{"formula": "TaIrZn", "sg": "Imm2", "xc": "DFT (r2SCAN)", "ΔH_f [eV per atom]": -0.38}
{"formula": "Rb₃Cr₃TeS₅", "sg": "Cm", "xc": "PET-OMat-S (machine-learned potential)", "speed of sound (shear waves, polycrystal) [km/s]": 2.548, "θ_D from elastic constants [K]": 294.6}
{"formula": "CuAlGaS₃Br", "sg": "Cm", "case": "sheared by +1.5% between the [001] and [010] axes", "xc": "hybrid DFT (HSE06)", "calculated bandgap energy [eV]": 2.48}
{"formula": "tetragonal germanium disulphide", "sg": "I4̄2d", "xc": "PET-MAD-S 1.6+D3(BJ) (machine-learned potential)", "V/N [Å³/atom]": 23.5, "lab value": "volume = 22.88 Å³/atom (diffraction)"}
{"formula": "Ba2Cu2O3", "sg": "C2/m", "xc": "DFT (r2SCAN)", "m_e* [m_0]": 0.93}
{"formula": "Zr₂N", "sg": "Pnnm", "xc": "HSE12s+SOC", "DOS within ~0.2 eV of E_F [states/eV per atom]": 0.377}
{"formula": "Y₃Sc₅O₄", "sg": "C2", "xc": "DFT (r2SCAN)", "ρ [g/cm3]": 4.433, "mean nearest-neighbor separation [Å]": 2.237, "lattice parameter a [Å]": 6.417, "length of lattice vector b [Å]": 10.12, "c [Å]": 6.412, "conventional unit cell angle β [degrees]": 92.72}
{"formula": "PdCu₇", "sg": "Fm3̄m", "xc": "DFT (r2SCAN)", "electrical resistivity at 300 K [μΩ-cm]": 2.4}
{"formula": "LaYCu₂S₄", "sg": "P3̄m1", "case": "+1.5% isotropic strain within the (112̄0) plane", "xc": "optB88-vdW", "E_strained − E_unstrained [meV per atom]": 4.355, "⟨σ_∥⟩ (tension positive) [GPa]": 1.657}
{"formula": "KSbO₂", "sg": "C2/c", "xc": "DFT (r2SCAN)", "lattice parameter a [Å]": 7.877, "length of lattice vector b [Å]": 8.327, "c [Å]": 5.598, "ρ [g/cm3]": 4.249, "mean nearest-neighbor separation [Å]": 2.145, "conventional unit cell angle β [degrees]": 124.8}
{"formula": "SnHgS₂", "sg": "P3m1", "xc": "MACE-MPA-0 (machine-learned potential)", "remark": "doubtful: it relaxed to a cell whose proportions differ from the given one's by over 8%", "lowest optical phonon frequency at Γ (imaginary shown as negative) [cm⁻¹]": 12.17}
{"formula": "Mg₃Ir₂RhIn₃", "sg": "P6̄2m", "xc": "hybrid DFT (HSE06)", "calculated bandgap energy [eV]": 0.00}
{"formula": "Ca5B3O9F", "sg": "Cm", "case": "+1.5% uniaxial strain along [010]", "xc": "r2SCAN+D3(BJ)", "mean clamped-ion dielectric constant": 2.781, "isotropically averaged refractive index n(λ → ∞)": 1.668}
{"formula": "K₂Tl₃InBr₆", "sg": "C2", "xc": "B3PW91", "calculated smallest direct gap [eV]": 3.752}
{"formula": "B1 burnt lime", "xc": "DFT-PBEsol", "V/N [Å³/atom]": 13.6, "lab value": "volume = 13.92 Å³/atom (298 K, diffraction)"}
{"formula": "TiCd₂", "sg": "P4/nmm", "xc": "DFT-PBEsol", "polycrystalline shear modulus in the Voigt-Reuss-Hill approximation [GPa]": 26.60, "Hill-averaged Young's modulus [GPa]": 72.08, "C11 [GPa]": 167.9, "C12 [GPa]": 31.20, "C13 [GPa]": 56.97, "C33 [GPa]": 121.8}
{"formula": "K₂ThBr₆", "sg": "P3̄1m", "xc": "HSE06+D3(BJ)", "m_e* [m_0]": 1.55}
{"formula": "AlGaTe5", "sg": "I-4", "xc": "DFT-PBEsol", "mean clamped-ion dielectric constant": 15.51, "isotropically averaged refractive index n(λ → ∞)": 3.939}
{"formula": "CaSc₂TiO₆", "sg": "R3", "xc": "DFT (r2SCAN)", "calculated bandgap energy [eV]": 3.92}
{"formula": "MgCdZnSe₃", "sg": "Cm", "xc": "hybrid DFT (HSE06)", "ΔH_f [eV per atom]": -1.01}
{"formula": "InGa5NPSb4", "sg": "Pmm2", "xc": "DFT (r2SCAN)", "V/N [Å³/atom]": 24.6}
{"formula": "C₃BrN", "sg": "P2₁/m", "xc": "DFT (LDA)", "remark": "doubtful: it relaxed to a cell whose proportions differ from the given one's by over 8%", "lowest optical phonon frequency at Γ (imaginary shown as negative) [cm⁻¹]": 44.77}
{"formula": "Mg₂Be₂SSe₃", "sg": "P3m1", "xc": "DFT (r2SCAN)", "directional harmonic mean hole mass ⟨1/m_h*⟩⁻¹ [m_0]": 0.609}
{"formula": "Pb₃MgPtTe₅", "sg": "R3m", "xc": "DFT (r2SCAN)", "ρ [g/cm3]": 8.206, "mean nearest-neighbor separation [Å]": 3.016, "lattice parameter a [Å]": 4.315, "c [Å]": 55.69, "average nearest-neighbor distance at the 6-coordinate Pt site [Å]": 2.815}
{"formula": "Ca₂SnSe₃", "sg": "P3̄m1", "xc": "DFT-PBEsol", "ΔH_f [eV per atom]": -1.48}
{"formula": "beta-zirconium monosilicide", "case": "+1% isotropic strain within the (010) plane", "xc": "DFT-PBEsol", "remark": "without LO-TO splitting", "highest-frequency Γ mode without LO–TO splitting [cm⁻¹]": 390}
{"formula": "CdSbS₂Br", "sg": "C2/m", "xc": "PET-OMat-S+D3(BJ) (machine-learned potential)", "V/N [Å³/atom]": 24.1, "lab value": "volume = 24.56 Å³/atom (293 K, diffraction)"}
{"formula": "ordered Ta₀.₂₅Nb₀.₇₅Mo", "sg": "Pmmm", "xc": "SCAN+rVV10", "V/N [Å³/atom]": 16.5}
{"formula": "Cu2O", "sg": "Pn-3m", "case": "+1.5% shear strain between [110] and [001]", "xc": "rigid-ion Morse (force field)", "remark": "without LO-TO splitting", "highest-frequency Γ mode without LO–TO splitting [cm⁻¹]": 707, "lab value": "unstrained Cu2O (Pn-3m): highest zone-centre phonon = 79 meV (Γ4- (Γ15-) mode)"}
{"formula": "InGaOSe₂", "sg": "Cc", "xc": "DFT-PBEsol", "bulk elastic modulus [GPa]": 15}
{"formula": "MgGeAs2O8", "sg": "C2/m", "case": "on the lattice of MgGeP2O8", "xc": "DFT (r2SCAN)", "remark": "without LO-TO splitting", "highest-frequency Γ mode without LO–TO splitting [cm⁻¹]": 985}
{"formula": "CrCdGaF₆", "sg": "P312", "xc": "DFT (r2SCAN)", "m_e* [m_0]": 1.58}